{"compound": "trigonal hafnium titanium vanadium sulfide (HfTiVS₆)", "space_group": "P3m1", "method": "HSE12s", "calculated band gap E_g [eV]": 0.48}
{"compound": "monoclinic La₃AsS₃", "space_group": "P2₁/m", "system": "uniaxial [001] strain of -1.6%", "method": "PBEsol", "remark": "doubtful: the gap is so narrow that the bands may be crossed or inverted", "calculated band gap E_g [eV]": 0.11}
{"compound": "UAsTe", "space_group": "P4/nmm", "method": "r2SCAN-L", "calculated band gap E_g [eV]": 0.00, "observed": "UAsTe (UGeTe type, I4/mmm): band gap 0 eV (metallic, no gap)"}
{"compound": "orthorhombic intermetallic Eu₂MgZnAl₆", "space_group": "C222", "system": "(100) biaxial strain, ε = +3%", "method": "HSE06", "calculated band gap E_g [eV]": 0.00}
{"compound": "tetragonal Ir₂LaAsSi", "space_group": "I4mm", "method": "LAK", "calculated band gap E_g [eV]": 0.00}
{"compound": "diamond cubic Si", "method": "MS2", "calculated band gap E_g [eV]": 1.06, "observed": "band gap 1.1 eV (bulk)"}
{"compound": "VNiGe", "space_group": "P-6m2", "method": "LDA", "calculated band gap E_g [eV]": 0.00}
{"compound": "hexagonal V₄C₂InSn", "space_group": "P-6m2", "method": "r2SCAN", "calculated band gap E_g [eV]": 0.00}
{"compound": "Mo3Rh4Co", "space_group": "Cmm2", "method": "LDA", "calculated band gap E_g [eV]": 0.00}
{"compound": "BaYMn4P4", "space_group": "P4/mmm", "system": "at 3 GPa", "method": "HSE06", "calculated band gap E_g [eV]": 0.00}
{"compound": "monoclinic yttrium indium aluminum nitride (YInAl₂N₄)", "space_group": "C2/m", "method": "DD-r2SCANH", "calculated band gap E_g [eV]": 3.25}
{"compound": "orthorhombic GaAlS₂Te", "space_group": "Pmm2", "system": "+4.5% [100]/[001] shear strain", "method": "r2SCAN", "calculated band gap E_g [eV]": 2.59}
{"compound": "cubic GaAl₃Ru₄Fe₄Nb₄", "space_group": "P-43m", "method": "optB88-vdW", "calculated band gap E_g [eV]": 0.00}
{"compound": "tetragonal intermetallic Fe₄Pt", "space_group": "I4/m", "method": "MS2", "calculated band gap E_g [eV]": 0.00}
{"compound": "FrNa2LiCu2P2", "space_group": "C2/m", "system": "at 3 GPa", "method": "B3PW91", "remark": "doubtful", "calculated band gap E_g [eV]": 1.46}
{"compound": "BiGa2AlN4", "space_group": "I-4", "method": "DD-RSH-CAM", "calculated band gap E_g [eV]": 1.13}
{"compound": "Rh8Ge", "space_group": "I4/mmm", "method": "HISS", "calculated band gap E_g [eV]": 0.00}
{"compound": "HfCuIn", "space_group": "P-62m", "system": "+1% biaxial strain in the (0001) plane", "method": "PBEsol", "calculated band gap E_g [eV]": 0.00}
{"compound": "layered perovskite MoSr₂O₄", "space_group": "I4/mmm", "method": "LDA", "calculated band gap E_g [eV]": 0.00, "observed": "band gap 0 eV (a metal, no gap)"}
{"compound": "La2PdAs2", "space_group": "P63/mmc", "system": "+3% biaxial strain in the (0001) plane", "method": "HSE06", "remark": "doubtful: the gap is so narrow that the bands may be crossed or inverted", "calculated band gap E_g [eV]": 0.03}
{"compound": "tetragonal La₂P₄O₈BrCl", "space_group": "I4/mmm", "method": "HSE06", "calculated band gap E_g [eV]": 0.50}
{"compound": "tetragonal palladium copper germanide (Pd₄Cu₃Ge)", "space_group": "I4/mmm", "system": "ε_biax = +2.4% in the (001) plane, all other strains zero", "method": "r2SCAN", "calculated band gap E_g [eV]": 0.00}
{"compound": "monoclinic SnPb₂CdTe₃S", "space_group": "Pm", "method": "SCAN", "calculated band gap E_g [eV]": 0.00}
{"compound": "triclinic indium tin sulfide (In₂SnS)", "space_group": "P1", "method": "HSE06", "calculated band gap E_g [eV]": 0.00}